DFT results

Fe₂B₂O₅ (iron pyroborate) (P-1, triclinic) was studied in HSE06, where its lattice constant a equals 3.281 Å, its lattice constant b equals 6.127 Å, its lattice constant c equals 9.370 Å, its cell angle α equals 104.32 degrees, its cell angle β equals 91.12 degrees and its cell angle γ equals 91.53 degrees. Experimentally, it has a = 3.239, b = 6.168, c = 9.387 Å (single crystal, single-crystal X-ray diffraction, on the paper's own axes).

Within LDA, Sr₄V₂O₄(Se₂O₅)(SeO₃)₄ (Fdd2, orthorhombic) is found to have a lattice constant a of 11.917 Å, a lattice constant b of 24.554 Å and a lattice constant c of 12.401 Å. When it is measured, a = 12.158, b = 25.161 Å (single crystal, 296 K, single-crystal X-ray diffraction, on the paper's own axes).

Within rVV10, CrB-type nickel monoboride is found to have a lattice constant a of 2.972 Å, a lattice constant b of 7.383 Å and a lattice constant c of 2.985 Å. Measurements on it find a = 2.93 Å (oC8, on the paper's own axes).

CeCo₃B₂ (P6/mmm, hexagonal) was studied in r2SCANh, where its lattice constant a equals 5.153 Å and its lattice constant c equals 2.896 Å. Experimentally, it has a = 5.061, c = 3.038 Å (diffraction).

C14 ScOs₂ was studied in RPBE, where its lattice constant a equals 5.240 Å and its lattice constant c equals 8.584 Å. Experimentally, it has a = 5.179, c = 8.484 Å (C14).

Within r2SCAN+D4, strontianite (strontium carbonate) is found to have a lattice constant a of 5.959 Å, a lattice constant b of 5.105 Å and a lattice constant c of 8.405 Å. Experimentally, SrCO3 (Pnma) has a = 5.11 Å (oP20, on the paper's own axes).

Bi2Ge3O9 (P63/m) was studied in MS2, where its lattice constant a equals 6.975 Å and its lattice constant c equals 9.960 Å. In the lab, it shows a = 7.006, c = 9.786 Å (diffraction).

YNi₂B₂C (yttrium nickel borocarbide) (I4/mmm, tetragonal) was studied in HSE06, where its lattice constant a equals 3.544 Å and its lattice constant c equals 10.163 Å. Measurements on YNi2B2C (I4/mmm) find a = 3.53, c = 10.57 Å (body-centered tetragonal, single crystal, x-ray diffraction).